Calculated properties

Compound	Symmetry	Case	experiment	Method	Volume [Å³/atom]
Mg6HgSn	P4/mmm	-	-	LDA	21.3
GeSi2N4	Pm	+2.4% biaxial strain in the (100) plane	-	GFN1-xTB (tight binding)	12.1
β-HV2	C2/m	(001)-plane biaxial strain: +2%	-	PBE	9.9
As2CCa2Sc2	P-6m2	-	-	RPBE	24.1
CuTaZr	I4mm	-	-	r²SCAN	17.4
Cr2TiS4	C2/m	-	-	PBEsol	16.0
Pd6ScTa	P4/mmm	+3% uniaxial strain parallel to [110]	-	PET-OMat-S (machine-learned potential)	16.0
CrN7Ti3Zr3	Cm	-	-	PBE	10.7
Pb2ZnTe3	I4/mmm	at 2 GPa	-	r²SCAN	30.2
Ruddlesden-Popper Sr2ZrO4	I4/mmm	+2.4% biaxial strain in the (001) plane	-	RPBE	16.8
In2Ga2SiO8	C2/m	-	-	MACE-MPA-0 (machine-learned potential)	12.5
AuIn4Ni7	P2/m	-	-	MACE-MPA-0 (machine-learned potential)	14.5
ordered Hf0.5Ti0.5N	P-6m2	(11-20)-plane biaxial strain: -3%	-	MACE-MPA-0 (machine-learned potential)	10.2
Ga	Cmce	(100)-plane biaxial strain: +2.4%	unstrained Ga (Cmce): volume 19.59 Å³/atom (diffraction)	PBE	21.0
InAlBi2	P-4m2	+2.4% biaxial strain in the (001) plane	-	PET-MAD-S 1.6 (machine-learned potential)	35.9
N2TaW	P-6m2	-	-	PBEsol	10.3